Crystal & Space group & Case & Functional & Remark & net magnetization [μB/atom] & expt. \\
\hline
Ni & Im-3m & - & MS2 & - & 0.62 & Ni (bcc, Im-3m): saturation moment per atom 0.52 μB (film, grown on GaAs(100), thickness up to 3.5 nm) \\
VAl2 & I4/mmm & - & DFT-r2SCAN & not the ground state & 0.32 & - \\
tetragonal RbCuVN$_{2}$ & P$\bar{4}$m2, #115 & - & DFT-PBEsol & - & 0.18 & - \\
tetragonal MnFePtNi$_{5}$ & P4/mmm, #123 & - & WC & - & 1.20 & - \\
Cu3Au-type MnPt$_{3}$ & - & pressure: 1.5 GPa & DFT (LDA) & - & 1.03 & MnPt3 (Pm-3m) at ambient pressure: saturation moment per atom 1.01 μB \\
rhombohedral Gd$_{2}$SeP & R$\bar{3}$m, #166 & - & DFT-r2SCAN & - & 0.00 & - \\
FeCo2Ni3 & C2/m & - & DFT-PBEsol & - & 1.32 & - \\
tetragonal Sb$_{2}$TaOsO$_{8}$ & I$\bar{4}$, #82 & - & DFT-PBE & - & 0.06 & - \\
orthorhombic Fe$_{3}$Co$_{2}$Ni & Cmmm, #65 & - & WC & - & 2.09 & - \\
TiNbCrN3 & P3m1 & on the lattice of TiNbMoN3 & revTPSS & - & 0.42 & - \\
trigonal Cu$_{2}$FeSSe$_{2}$ & P3m1, #156 & ε_[11$\bar{2}$0] = +2%, uniaxial & DFT-PBEsol & - & 0.30 & - \\
triclinic Rb$_{6}$CoGe$_{2}$O$_{8}$ & P$\bar{1}$, #2 & - & PBE+U & - & 0.18 & - \\
Fe3Co5 & Pmm2 & - & DFT-PBEsol & - & 2.12 & - \\
orthorhombic MgFeF$_{4}$ & Cmmm, #65 & uniaxial strain ∥ [001]: -2.25%, transverse dimensions constant & B3LYP & - & 0.67 & - \\
BaCoSnSe4 & I-4 & - & DFT-PBE & - & 0.43 & - \\
monoclinic NaAlV$_{3}$O$_{8}$ & Cm, #8 & - & DFT-r2SCAN & - & 0.23 & - \\
antiperovskite ZnCNi$_{3}$ & - & using the MgCNi$_{3}$ cell parameters & DFT-PBEsol & - & 0.00 & - \\
TiVO4 & I-4m2 & started as F222 & DFT-PBE & - & 0.16 & - \\
Fe$_{2}$SeTe & - & 2D sheet & DFT (LDA) & - & 0.00 & - \\
cubic LuTlNi$_{6}$O$_{8}$ & Pm$\bar{3}$, #200 & - & DFT-r2SCAN & - & 0.40 & - \\
MnCl2 & C2/m & +1.5% shear strain between [010] and [100] & LDA+U & - & 0.00 & - \\
CrFeP2Pt2 & No. 189 & - & DFT-PBEsol & - & 0.78 & - \\
V3ReS6Se2 & P3m1 & - & vdW-DF & - & 0.18 & - \\
rhombohedral AgCrTe$_{2}$ & R3m, #160 & +3% equibiaxial strain in (0001), other strain components zero & r2SCAN+rVV10 & - & 0.75 & - \\